Calculated properties

crystal & space group & experiment & functional & remark & cell volume per atom [Å^3/atom] \\
\hline
SnGeSb2Te2Se3 & Cm & - & MACE-MPA-0 (machine-learned potential) & - & 30.6 \\
HfNbTa₄Si₁₂ & I222 & - & r2SCAN & - & 14.7 \\
Al₂NP & P4̄m2 & - & r2SCAN & - & 14.7 \\
Ga₂Sc₂PN₃ & I4/mmm & - & PBE & - & 12.8 \\
KBiS₂ & R3̄m & volume = 27.18 Å³/atom (293 K, diffraction) & PBEsol & doubtful: it relaxed to a cell whose proportions differ from the given one's by over 8% & 26.6 \\
Hf₃N₂ & R3m & - & PBE & - & 14.1 \\
RbAuS & Cmcm & volume = 29.63 Å³/atom (diffraction) & PBEsol & - & 29.4 \\
SrCaFe4As4 & Cmmm & - & PBE & - & 17.6 \\
LuN & Fm-3m & volume = 13.53 Å³/atom (diffraction) & optB88-vdW & - & 13.4 \\
Sc₂GaAlO₆ & R3 & - & SevenNet-0 (machine-learned potential) & - & 10.5 \\
Co₂NiSi₆ & Immm & - & PBE & - & 12.9 \\
La4N3F3 & P2/m & - & PBEsol & - & 17.0 \\
NiAsO₃ & R3m & - & PBEsol & - & 11.2 \\
Heusler LiPd₂Ge & Fm3̄m & - & PET-OMAD-S (machine-learned potential) & - & 13.4 \\
FeCo₂Pd & P4mm & - & PBE & - & 12.4 \\
tetragonal Sr₂MgWO₆ & - & - & PBEsol & - & 12.3 \\